TbCoSi2 (Cmcm): calculated and measured properties

Volume: calculated: GGA-PBE 16.25 Å³/atom; r²SCAN 16.14 Å³/atom | lab: 16.33 Å³/atom (diffraction); 16.27 Å³/atom (diffraction)